Computed values

compound & symmetry & system & theory & remark & result & expt. \\
\hline
AlNbO4 (aluminum orthoniobate) & P-4m2, No. 115 & at 10 GPa & GW (G₀W₀@PBEsol) & - & calculated electronic band gap 3.71 eV & - \\
O6Si2Sn & C2, No. 5 & (001)-plane biaxial strain: -1.5% & HSE06@PBE & - & calculated direct band gap 5.456 eV & - \\
CaHf2O6Sr & Cmmm, No. 65 & - & PBE+U & doubtful & hole eff. mass (directional harmonic avg.) 1.348 m₀ & - \\
NaCl-type ytterbium(II) selenide & - & (001)-plane biaxial strain: +1% & PBEsol & without LO-TO splitting & maximum zone-center phonon frequency (no LO-TO splitting) 141 cm-1 & - \\
Au2P3 & C2/m, No. 12 & at 3 GPa & PET-OMat-S (machine-learned potential) & - & volume per atom 18.7 Å^3/atom & Au2P3 (C2/m) at ambient pressure: volume = 18.77 Å³/atom (diffraction) \\
AgAlMnPt & F-43m, No. 216 & - & PW91 & - & net magnetization 0.98 μB/atom & - \\
MnAl (manganese aluminum) & P4/mmm, No. 123 & - & PBEsol & - & volume per atom 12.8 Å^3/atom & - \\
ordered Mg0.5Zn0.5Se & P3m1, No. 156 & +1% [1-100] uniaxial strain, lateral dimensions fixed & MACE-MPA-0 (machine-learned potential) & without LO-TO splitting & maximum zone-center phonon frequency (no LO-TO splitting) 269 cm-1 & - \\
NbPtSe4 & P2/m, No. 10 & - & r2SCAN & - & electronic DOS in a window of about ±0.2 eV centered on the Fermi energy 0.548 states/eV per atom & - \\
TaSnPtS6 & P3m1 & at 2 GPa & r2SCAN & - & electronic DOS in a window of about ±0.2 eV centered on the Fermi energy 0.222 states/eV per atom & - \\
delafossite CuTaN2 & R-3m & -1.6% biaxial strain in the (10-10) plane & RPBE+U & - & hole eff. mass (directional harmonic avg.) 0.314 m₀ & - \\
Ca6GeO2Sn & P4/mmm, No. 123 & (001)-plane biaxial strain: -1.2% & r2SCAN & doubtful: the gap is so narrow that the bands may be crossed or inverted & calculated direct band gap 0.021 eV & - \\